Computed values

At the BLYP level, RuRhNiAl3 (space group P4mm, tetragonal) shows a computed electronic band gap of 0.00 eV.
At the PBE level, tetragonal Ruddlesden-Popper Sr3Hf2O7 (space group I4/mmm) shows an effective mass of electrons of 0.51 m_e.
According to PBE, HfZr3O8 (space group P-4m2, tetragonal) (on the lattice of HfTi3O8) has a computed electronic band gap of 4.07 eV.
Experimentally, Si0.75Ge0.25 (diamond-type random alloy, Fd-3m) has a highest zone-centre phonon of 502 cm⁻¹ (film, 300 K, Raman scattering). According to PBE, GeSi3 (space group Pmn21, orthorhombic) (remark: without LO-TO splitting) has an ω_max(Γ) of 481 1/cm.
At the PBEsol level, Mn2IrPd (space group C2/m, monoclinic) (+2% biaxial strain in the (001) plane) shows a first-shell Ir bond distance (max.) of 2.816 Å and an out-of-plane strain ε⊥ for the (001) orientation of -1.532 %.
At the LDA level, an atomically thin sheet of Bi2Se2Te shows a direction-averaged hole mass mh (harmonic mean) of 0.673 m_e and an average in-plane Young's modulus of the sheet of 56.96 N/m.
At the r2SCAN level, 2H-gallium(III) antimonide (-0.5% uniaxial strain along [11-20]) (remark: doubtful: the cell may not be fully relaxed) shows a volume of 28.7 Å³ per atom.
At the PET-MAD-S 1.6 (machine-learned potential) level, a sheet of MoTe2 shows a lowest optical-branch frequency at the BZ center (negative for an imaginary mode) of 108.1 1/cm.
At the MACE-MPA-0 (machine-learned potential) level, PbGe (space group F-43m) (remark: without LO-TO splitting) shows an ω_max(Γ) of 151 1/cm.
At the RPBE level, L12 NiAu3 (remark: doubtful) shows a D(E) averaged from about 0.2 eV below to about 0.2 eV above EF of 0.757 states/eV per atom and an average electron speed at the Fermi level of 4.095 10⁵ m/s.
At the PBE level, Ba2SrHf3O9 (space group P4/mmm) (remark: without LO-TO splitting) shows an ω_max(Γ) of 752 1/cm.
Experiment gives NaMnAs (P4/nmm) a volume of 20.87 Å³/atom (diffraction). According to PBEsol, NaMnAs (space group P4/nmm) has a volume of 19.0 Å³ per atom.
At the PBE level, a sheet of NiCl2 (-1.2% biaxial strain in its plane) shows a lowest optical-branch frequency at the BZ center (negative for an imaginary mode) of 165.1 1/cm.
At the r2SCAN level, BaTeF6 (space group Fdd2, orthorhombic) (remark: doubtful) shows a direction-averaged hole mass mh (harmonic mean) of 4.524 m_e.
At the PBE+D3(BJ) level, Hf2ZrSe3Te3 (space group Cm, monoclinic) (+1% uniaxial strain along [010]) shows a D(E) averaged from about 0.2 eV below to about 0.2 eV above EF of 0.204 states/eV per atom, a strain energy Es of 0.592 meV atom⁻¹ and a uniaxial stress σ (positive in tension) of 0.730 GPa.
At the r2SCAN level, Nb2O5 (space group Cm) shows a direction-averaged hole mass mh (harmonic mean) of 1.996 m_e.
In the lab, unstrained C (diamond, Fd-3m) shows a highest zone-centre phonon of 1332 cm⁻¹ (single crystal, Raman). According to LDA, cubic diamond (carbon) (-1% biaxial strain in the (001) plane) (remark: without LO-TO splitting) has an ω_max(Γ) of 1361 1/cm.
Experiment gives unstrained PbS0.5Se0.5 (alloy, Fm-3m) a band gap of 0.33 eV (300 K). At the HSE06 level, Pb2SSe (space group R-3m, rhombohedral) (-1.5% uniaxial strain along [1-100]) shows a computed electronic band gap of 0.78 eV.
At the GW (G0W0@PBE) level, TiGeO4 (space group Cmmm, orthorhombic) shows a computed smallest valence-to-conduction band gap at the same k-point of 2.857 eV.
As measured, unstrained CuInSe2 (I-42d) has a highest zone-centre phonon of 212 cm⁻¹ (unpolarised far-infrared reflectivity). According to PET-MAD-S 1.6 (machine-learned potential), CuInSe2 (space group P3m1) (-1% biaxial strain in the (0001) plane) (remark: without LO-TO splitting) has an ω_max(Γ) of 236 1/cm.
According to PBEsol, Ba2SnTiO6 (space group P4/mmm) (+1% biaxial strain in the (110) plane) has a unit-cell parameter a of 4.064 Å, a cell parameter along the c axis of 8.157 Å, a crystal density of 6.621 g/cm3, an average distance from each atom to its closest neighbor of 2.170 Å, a smallest first-neighbour distance of barium of 2.831 Å and a first-shell Ba bond distance (max.) of 2.927 Å.
At the PBE level, monoclinic hafnium(IV) oxide (at 7.5 GPa) shows an effective mass of electrons of 1.28 m_e.
At the BLYP level, an atomically thin sheet of tantalum disulphide (TaS2) (+3.2% biaxial strain in its plane) shows a D(E) averaged from about 0.2 eV below to about 0.2 eV above EF of 0.731 states/eV per atom, a strain energy Es of 22.38 meV atom⁻¹ and an average in-plane stress (tensile positive) of 2.919 N/m.
At the LDA level, Pt6Ge2Si (space group P-62m, hexagonal) (+2% uniaxial strain along [1-100]) shows a volume of 14.7 Å³ per atom.